1. calcite-type SrCO3 [R-3c], Cd substituting for Sr, 1 in 8: GGA-PBEsol calculated width of the largest electronic gap close to EF 4.054 eV, calculated E_gap (HOMO-LUMO) 4.054 eV
2. TiNiSi₂, (100)-oriented film, with a thickness of about 8 Å, orientation given in the ordered crystal's own axes: DFT-LDA calculated band gap Eg 0.00 eV
3. rhombohedral Hf₂ZrN₂ [R3̄m]: GGA-PBE a-axis length 3.240 Å, c-axis lattice parameter 23.40 Å
4. trigonal TaNbN [P31m], carbon replacing nitrogen (C_N) (site 2 of 2), on 1 of 9 sublattice sites: GGA-PBE substitution energy 0.98 eV
5. rhombohedral Y₂ScAlO₆(112̄0) [R3̄], film 10.9 angstroms in thickness: GGA-PBEsol calculated minimum vertical band gap 3.859 eV
6. Ta2AsP [Imm2], (010) surface, 8.6 Å film: GGA-PBEsol calculated band gap Eg 0.00 eV
7. monoclinic NbWS₄ [Pm]: GFN1-xTB (tight binding) mean density of states in a window of roughly ±0.4 eV centred on EF 0.564 states/eV per atom
8. orthorhombic TaWCN [Pmm2], niobium replacing tantalum (Nb_Ta), 25% Nb doping: LAK mean density of states in a window of roughly ±0.4 eV centred on EF 0.082 states/eV per atom
9. monoclinic AlTaO₄(001) [P2/c], film 7.3 angstroms in thickness: SCAN (remark: doubtful: it includes the strain energy of another functional's geometry) surface formation energy 1.79 J/m^2
10. In3GaN4 [Pm]: GGA-PBE a-axis length 5.658 Å, cell parameter along the b axis 3.483 Å, c-axis lattice parameter 6.066 Å, density 6.531 g cm⁻³, mean nearest-neighbor separation 2.075 Å, β (conventional cell) 90.07 degrees
11. 6R-TaS₂ [R3m]: GGA-PBEsol calculated band gap Eg 0.00 eV
12. orthorhombic FeCoNi₂B₂(110) [Fmm2], film 3.6 angstroms in thickness: MACE-MPA-0 (machine-learned potential) surface formation energy 2.33 J/m^2
13. rhombohedral SnBiSbTe₄ [R3m], atomically thin sheet, 2 ML: rev-vdW-DF2 calculated band gap Eg 0.44 eV
14. orthorhombic ordered W₀.₅Mo₀.₅Si₂(010) [Cmmm], film 3.9 angstroms in thickness: RPBE calculated band gap Eg 0.00 eV
15. orthorhombic tridymite (SiO2) [C2221]: BKS (force field) volume per atom 14.8 Å^3/atom [measured: volume = 15.08 Å³/atom (diffraction)]
16. tetragonal InTe(101) [I4/mcm], film 5.4 angstroms in thickness: HSEsol calculated minimum vertical band gap 0.983 eV [measured: bulk InTe (tetragonal TlSe-type, I4/mcm): band gap = 0.4 eV (77 K, scanning tunnelling spectroscopy)]